compound, symmetry, system, method, remark, top optical phonon [cm-1], expt.
Cd1 Cu1 O1 S1, "P4/nmm, #129", "biaxial ε∥ = +0.75%, (100) plane", SevenNet-0 (machine-learned potential), without LO-TO splitting, 519, -
CdGa2S4, P-42m, -, HSE03, without LO-TO splitting, 352, CdGa2S4 (I-4): highest zone-centre phonon = 367 cm⁻¹ (infrared reflectivity)
Ba1 Si2 Sr1 Zn2, "P-3m1, #164", -, r2SCAN, without LO-TO splitting, 277, -
Sb1 Te1 Zn1, "Pmn21, #31", -, PET-OMat-S (machine-learned potential), without LO-TO splitting, 160, -
F6 La1 W1, "Fm-3m, #225", in the unit cell of ScWF6, PBEsol, without LO-TO splitting, 820, -
Hf2 Mo2 V1, "R-3m, #166", -, PET-OMAD-S (machine-learned potential), without LO-TO splitting, 223, -
TiAuIn2, P4/mmm, -, PBEsol, without LO-TO splitting, 227, -
Co2 Si2 Zn1, "P4/mbm, #127", -, MACE-MPA-0 (machine-learned potential), without LO-TO splitting, 393, -
InSBr, P3m1, -, r2SCAN+D3(BJ), without LO-TO splitting, 281, -
Al2 Cd2 S2 Se3, "P-3m1, #164", -, HSE06+D3, without LO-TO splitting, 574, -
Bi4 Cd1 Ga4 Se1, "R3m, #160", -, MACE-MPA-0 (machine-learned potential), without LO-TO splitting, 187, -
full-Heusler HfPd2Sn, -, -, PET-OMat-S (machine-learned potential), without LO-TO splitting, 138, -
Ba1 Ga4 S4 Se4 Sr1, "C222, #21", external pressure of 4 GPa, r2SCAN, without LO-TO splitting, 397, -
HfTiPd2W2, Imm2, +0.75% uniaxial strain along [010], PET-OMat-S (machine-learned potential), without LO-TO splitting, 278, -
C1 Mo2 Si2, "P63/mmc, #194", -, PET-OMAD-S (machine-learned potential), without LO-TO splitting, 635, -
Au3 Fe1, "Pmmn, #59", -, PBEsol, without LO-TO splitting, 179, -